Simulation summary

Task: estimate the r2SCAN result for AgMg2GaS4 (space group Pmn21, #31).
Answer: volume per atom 22 Å³ per atom

Q: What does r2SCAN+rVV10 give for Ba2SnSb3 (space group Pm, #6)?
A: The volume per atom is 35 Å³ per atom.

Q: What does r2SCAN+rVV10 give for Ca3MoO6 (space group R3, #146)?
A: The volume per atom is 13 Å³ per atom.

Measurements on ZnMoO4 (P-1) find a volume of 14.27 Å³/atom (diffraction).
Q: What does HSE06 give for ZnMoO4 (space group C2/m, #12)?
A: The volume per atom is 14 Å³ per atom.

Q: What does r2SCAN give for Hf4Co7Ge6 (space group Im-3m, #229)?
A: The volume per atom is 14 Å³ per atom.

Q: What does r2SCAN+rVV10 give for Rb2PdP2 (space group Cmcm, #63)?
A: The volume per atom is 28 Å³ per atom.

Q: What does r2SCAN+rVV10 give for YInTe3 (space group Ama2, #40)?
A: The volume per atom is 38 Å³ per atom.

Q: What does PBEsol give for Ti3AsN (space group Cmcm, #63)?
A: The volume per atom is 13 Å³ per atom.

Q: What does r2SCAN give for CsVN2 (space group Fd-3m, #227)?
A: The volume per atom is 18 Å³ per atom.

Q: What does r2SCAN give for Cr7IrN16 (space group Amm2, #38)?
A: The volume per atom is 8 Å³ per atom.

Task: estimate the r2SCAN result for Sr2Sc2O5 (space group C2/m, #12).
Answer: volume per atom 14 Å³ per atom

Q: What does r2SCAN give for Fe5CoAl6 (space group P2/m, #10)?
A: The volume per atom is 12 Å³ per atom.